Within GFN1-xTB (tight binding), trigonal C8Si7Sn in P3m1, #156 ([0001] axis strained by -3%, remaining dimensions unchanged) is found to have a ΔE vs. the undeformed cell of 14.78 meV/atom and a σ (uniaxial, tension positive) of -13.99 GPa.
β-yttrium pyrosilicate in C2/m, #12 (+1.5% uniaxial strain parallel to [010]) was studied in PBE0@PBE, where its computed electronic band gap equals 7.29 eV.
Within revPBE, GeC4Si3 in P3m1 (at 20 GPa) is found to have a hole conductivity effective mass (directional harmonic mean) of 0.656 mₑ.
Within DFT-PBE, an isolated sheet of HfSTe (both in-plane lattice constants changed by +2.4%) (remark: doubtful: the gap is so narrow that the bands may be crossed or inverted) is found to have a computed direct band gap of 0.632 eV.
Ge5Si3 in P3m1 (+0.8% uniaxial strain along [1-100]) was studied in DFT-PBEsol, where its V/N equals 21.9 A^3/atom.
Within AM05, Li2NbBiO6 in R-3 is found to have an E_f of -1.82 eV per atom.
monoclinic O4SiSn in C2, #5 was studied in DFT-PBEsol, where its distance from oxygen to the closest atom in its first coordination shell equals 1.625 angstrom and its maximum first-shell bond length around oxygen equals 1.912 angstrom.
M-yttrium tantalate in C2/c, #15 was studied in SevenNet-l3i5+D3(BJ) (machine-learned potential), where its E_f equals -3.31 eV per atom. Experimentally, it has a formation enthalpy of -2067 kJ/mol (powder, 298 K, oxide melt solution calorimetry).